Calculated properties

As measured, SrSiO3 (Pm-3m) has a bulk modulus of 211 GPa (diamond-anvil cell P-V data).
Q: What does r²SCAN give for cubic perovskite SrSiO3?
A: The bulk modulus B_0 is 229 GPa.

Q: What does r²SCAN give for Nd2Co2Ga (space group Immm, orthorhombic)?
A: The bulk modulus B_0 is 74 GPa.

Task: estimate the r²SCAN+rVV10 result for antiperovskite Ca3SnO (space group Pm-3m).
Answer: bulk modulus B_0 62 GPa

Task: estimate the r²SCAN result for LaRhIn (space group P-62m, hexagonal).
Answer: bulk modulus B_0 90 GPa